Calculated properties

Within r²SCAN+rVV10, ordered Hf₀.₇₅Zr₀.₂₅Se₂ (space group C2/m, monoclinic) (under biaxial strain of -1% in the (100) plane) (remark: doubtful) is found to have an electron effective mass m* of 0.44 m_0.
VHf₃CN₃ (space group I4mm, tetragonal) (under biaxial strain of -1% in the (001) plane) was studied in PBE (remark: doubtful), where its lattice parameter a equals 4.442 angstrom, its cell parameter along the c axis equals 9.044 angstrom, its theoretical density equals 11.92 g/cm3, its ⟨dNN⟩ equals 2.182 angstrom, its shortest bond length from V to its first coordination sphere equals 2.078 angstrom and its longest center-to-vertex distance in the V coordination polyhedron equals 2.476 angstrom.
Ag4SrSe2I2 (space group P4/mmm) was studied in HSE06@PBE, where its calculated energy band gap equals 1.94 eV.
Within HSE06@PBE, ordered CsPbBr₂.₅I₀.₅ (space group Cmmm, orthorhombic) (under biaxial strain of +1.6% in the (010) plane) is found to have a calculated energy band gap of 2.11 eV.
hexagonal barium titanate was studied in rigid-ion Morse (force field), where its atomic volume equals 13.3 Å^3/atom. In the lab, BaTiO3 (P63/mmc) shows a volume of 13.21 Å³/atom (296 K, diffraction).
sodium niobate (space group R3c, rhombohedral) was studied in r2SCAN, where its ΔE relative to Pm3̄m equals -34.05 meV per atom.
Within PBE, Ba2Hf2Se3Te3 (space group P-6m2) is found to have a theoretical density of 6.432 g/cm3, a ⟨dNN⟩ of 2.962 angstrom, a lattice parameter a of 7.557 angstrom, a cell parameter along the c axis of 6.532 angstrom and a mean distance between the hafnium site and the 8 closest atoms of 2.903 angstrom.
Within RPBE, VHf₂TiSi₄ (space group Pmmm, orthorhombic) (remark: doubtful: it includes the strain energy of another functional's geometry) is found to have a formation energy per atom of -0.34 eV atom⁻¹.
Within HSE06, Hf₂GeTiO₈ (space group Pmm2, orthorhombic) is found to have a calculated lowest direct bandgap of 2.873 eV.
Within rigid-ion Morse (force field), ZrTi3O8 (space group C2/m) (at 6 GPa) is found to have an atomic volume of 10.8 Å^3/atom.
Within rigid-ion Morse (force field), ordered Mg₀.₁₂₅Zn₀.₈₇₅O (space group Cm, monoclinic) is found to have an atomic volume of 11.7 Å^3/atom.
Zr₃Pb₂CaO₉ (space group P4mm, tetragonal) (under biaxial strain of -0.5% in the (001) plane) was studied in PET-MAD-S 1.6 (machine-learned potential), where its energy relative to the unstrained structure equals 0.503 meV per atom and its avg. in-plane stress (+ = tension) equals -1.106 GPa.
Within PET-OMat-S (machine-learned potential), a sheet of TaS2 (+1% biaxial strain in its plane) (remark: without LO-TO splitting) is found to have a highest optical phonon frequency at Γ of 391 1/cm.
Sn₄Ge₇Si (space group P3m1, trigonal) (under biaxial strain of +0.8% in the (0001) plane) was studied in GFN1-xTB (tight binding), where its atomic volume equals 26.9 Å^3/atom.
B2 MnZn (space group Pm-3m) (-0.8% biaxial strain in the (001) plane) was studied in optB88-vdW, where its calculated energy band gap equals 0.00 eV.
cadmium germanium nitride (space group P3m1, trigonal) was studied in PBE, where its atomic volume equals 14.4 Å^3/atom.